Crystal & Symmetry & System & Theory & Remark & Result & experiment \\
\hline
Bi2 O6 Pb1 Zn1 & R3 & - & PBEsol & - & crystal density 9.285 g/cm³; mean nearest-neighbor separation 2.136 Å; cell length a 5.804 Å; cell length c 14.46 Å; avg. NN distance at the Pb site (6 neighbors) 2.202 Å & - \\
germanium antimonide & Fm-3m & (001) in-plane biaxial strain of +1% & PBE & - & crystal density 6.430 g/cm³; mean nearest-neighbor separation 2.905 Å; minimum first-shell coordination distance d$_{min}$ of Ge 2.905 Å; largest Ge–ligand distance in the first coordination shell 2.940 Å; out-of-plane strain normal to (001) -0.209 % & - \\
C1 Cs1 P1 Ti2 & P4mm & - & PBEsol & - & crystal density 3.796 g/cm³; mean nearest-neighbor separation 2.372 Å; cell length a 4.043 Å; cell length c 7.267 Å; average distance from the Cs site to its first coordination shell 3.159 Å & - \\
L12 AgAu3 & Pm-3m & - & PBEsol & - & crystal density 17.22 g/cm³; mean nearest-neighbor separation 2.877 Å; cell length a 4.069 Å; avg. NN distance at the Ag site (12 neighbors) 2.877 Å & - \\
Ga3 Sb1 Te6 & R3m & - & PBE+D3(BJ) & - & crystal density 6.703 g/cm³; mean nearest-neighbor separation 2.845 Å; cell length a 4.097 Å; cell length c 56.06 Å; avg. NN distance at the Ga site (6 neighbors) 2.866 Å & - \\
zinc-blende gallium arsenide & F-43m & (001) in-plane biaxial strain of +2% & PBE & - & crystal density 4.897 g/cm³; mean nearest-neighbor separation 2.517 Å; minimum first-shell coordination distance d$_{min}$ of As 2.517 Å; largest As–ligand distance in the first coordination shell 2.517 Å; out-of-plane strain normal to (001) -1.731 % & unstrained GaAs (zincblende, F-43m): density = 5.32 g/cm³ (300 K) \\
Pb4 Se5 Sn1 & R-3m & - & PBEsol & - & crystal density 7.965 g/cm³; mean nearest-neighbor separation 3.029 Å; cell length a 4.293 Å; cell length c 52.61 Å; avg. NN distance at the Se site (6 neighbors) 3.036 Å & - \\
Li6SnWS8 & P-42m & - & PBE & - & crystal density 2.215 g/cm³; mean nearest-neighbor separation 2.376 Å; cell length a 6.113 Å; cell length c 12.05 Å; avg. NN distance at the Sn site (4 neighbors) 2.407 Å & - \\
ordered Si$_{0.25}$Ge$_{0.75}$ & C2/m & - & PBEsol & - & crystal density 4.604 g/cm³; mean nearest-neighbor separation 2.410 Å; cell length a 13.18 Å; b-axis lattice constant 3.975 Å; cell length c 6.878 Å; angle between the a and c axes of the conventional cell 100.0 degrees & - \\
titanium tetrachloride & P2/c & - & PBE+D3(BJ) & - & crystal density 2.540 g/cm³; mean nearest-neighbor separation 2.256 Å; cell length a 6.106 Å; b-axis lattice constant 7.216 Å; cell length c 5.911 Å; angle between the a and c axes of the conventional cell 107.8 degrees & TiCl4 (P21/c): density = 2.06 g/cm³ (solid) \\
Ga1 Pb1 & P6$_3$/mmc & - & PBEsol & - & crystal density 8.862 g/cm³; avg. NN distance at the Ga site (8 neighbors) 2.947 Å & - \\
Ca1 Hg1 Mg2 O4 & R3m & - & PBE+D3(BJ) & - & crystal density 6.270 g/cm³; mean nearest-neighbor separation 2.228 Å; cell length a 3.191 Å; cell length c 31.82 Å; avg. NN distance at the Ca site (6 neighbors) 2.308 Å & - \\
Cr1 Hf1 N2 & P4/mmm & - & PBE & - & crystal density 10.06 g/cm³; mean nearest-neighbor separation 2.188 Å; cell length a 3.122 Å; cell length c 4.377 Å; avg. NN distance at the Cr site (6 neighbors) 2.201 Å & - \\
Br1 Cu1 Mg1 P1 & R3m & - & PBE+D3(BJ) & - & crystal density 4.131 g/cm³; mean nearest-neighbor separation 2.445 Å; cell length a 3.702 Å; cell length c 20.20 Å; avg. NN distance at the Br site (3 neighbors) 2.664 Å & - \\
bismuth ferrite & Pm-3m & - & PBEsol & - & crystal density 9.379 g/cm³; mean nearest-neighbor separation 2.064 Å; cell length a 3.812 Å; avg. NN distance at the Fe site (6 neighbors) 1.906 Å & BiFeO3 (R3c): density = 8.31 g/cm³ (polycrystal, pycnometer) \\
Hf3ZrO8 & C2/c & - & PBEsol & - & crystal density 9.609 g/cm³; mean nearest-neighbor separation 2.056 Å; cell length a 10.07 Å; b-axis lattice constant 10.07 Å; cell length c 7.194 Å; angle between the a and c axes of the conventional cell 134.4 degrees & - \\
B1 Ir6 Sc1 Ti1 & F-43m & - & PBE & - & crystal density 16.28 g/cm³; mean nearest-neighbor separation 2.242 Å; cell length a 8.004 Å; avg. NN distance at the Ti site (12 neighbors) 2.831 Å & - \\
C15 TaV$_2$ & Fd-3m & - & PBEsol & - & crystal density 10.65 g/cm³; mean nearest-neighbor separation 2.642 Å; cell length a 7.065 Å; avg. NN distance at the Ta site (16 neighbors) 2.962 Å & a = 7.16 Å (MgCu2 type, neutron diffraction) \\
NbWCo4 & F-43m & - & PBEsol & - & crystal density 11.91 g/cm³; mean nearest-neighbor separation 2.459 Å; cell length a 6.586 Å; avg. NN distance at the W site (16 neighbors) 2.760 Å & - \\
Co1 Fe4 Pd1 & Pm & - & PBEsol & - & crystal density 9.101 g/cm³; mean nearest-neighbor separation 2.418 Å; cell length a 2.524 Å; b-axis lattice constant 3.860 Å; cell length c 7.328 Å; angle between the a and c axes of the conventional cell 96.54 degrees & - \\
ordered Na$_{0.25}$Cs$_{0.75}$H & Pmmm & - & r2SCAN & - & crystal density 3.148 g/cm³; mean nearest-neighbor separation 2.896 Å; cell length a 4.146 Å; b-axis lattice constant 6.173 Å; cell length c 8.774 Å; avg. NN distance at the Cs site (6 neighbors) 3.118 Å & - \\
Ca1 O6 Sr1 Zr2 & P4/mmm & - & PBE & - & crystal density 4.731 g/cm³; mean nearest-neighbor separation 2.239 Å; cell length a 4.146 Å; cell length c 8.292 Å; avg. NN distance at the Sr site (12 neighbors) 2.948 Å & - \\
Sb2S3 & Pnma & - & PBE+D3(BJ) & - & crystal density 4.821 g/cm³; mean nearest-neighbor separation 2.545 Å; cell length a 11.16 Å; b-axis lattice constant 3.842 Å; cell length c 10.91 Å; average distance from the S site to its first coordination shell 2.593 Å & density = 4.63 g/cm³ (stibnite, calculated from X-ray cell), a = 11.282, b = 3.83, c = 11.225 Å (diffraction, on the paper's own axes) \\
Ba2 Bi1 S6 Ta1 & Fm-3m & - & PBE & - & crystal density 5.263 g/cm³; mean nearest-neighbor separation 2.696 Å; cell length a 10.26 Å; average distance from the S site to its first coordination shell 2.428 Å & - \\
cubic lead zirconate & Pm-3m & - & PBE & doubtful & crystal density 7.829 g/cm³ & density = 7.9826 g/cm³ (cubic perovskite, 520 K, X-ray density from lattice constant) \\
Hg1 Se2 Sn1 & P-6m2 & - & PBE+D3(BJ) & - & crystal density 6.038 g/cm³; mean nearest-neighbor separation 2.695 Å; cell length a 4.280 Å; cell length c 16.54 Å; avg. NN distance at the Sn site (3 neighbors) 2.816 Å & - \\
Pb & Im-3m & - & PBEsol & - & crystal density 11.53 g/cm³; mean nearest-neighbor separation 3.385 Å; cell length a 3.908 Å; avg. NN distance at the Pb site (8 neighbors) 3.385 Å & Pb (fcc, Fm-3m): density = 11.36 g/cm³ (293 K) \\
TbZn2Ga & Fm-3m & - & PBEsol & - & crystal density 8.478 g/cm³; mean nearest-neighbor separation 2.838 Å; cell length a 6.554 Å; avg. NN distance at the Zn site (8 neighbors) 2.838 Å & - \\
Mg2HgTe3 & I-4m2 & - & PBEsol & - & crystal density 5.178 g/cm³; mean nearest-neighbor separation 2.792 Å; cell length a 4.589 Å; cell length c 19.25 Å; avg. NN distance at the Mg site (4 neighbors) 2.789 Å & - \\
Ge1 O4 V1 & I4$_1$md & - & PBEsol & - & crystal density 5.408 g/cm³; mean nearest-neighbor separation 1.895 Å; cell length a 6.262 Å; cell length c 5.874 Å; avg. NN distance at the Ge site (6 neighbors) 1.902 Å & - \\
hafnium germanate & Cmmm & - & PBE & - & crystal density 7.736 g/cm³; mean nearest-neighbor separation 1.959 Å; cell length a 6.567 Å; b-axis lattice constant 6.702 Å; cell length c 3.074 Å; avg. NN distance at the Hf site (6 neighbors) 2.075 Å & - \\
Ag1 Sc1 & P4/nmm & - & r2SCAN & - & crystal density 6.228 g/cm³; mean nearest-neighbor separation 2.902 Å; cell length a 3.538 Å; cell length c 6.511 Å; avg. NN distance at the Sc site (14 neighbors) 3.227 Å & - \\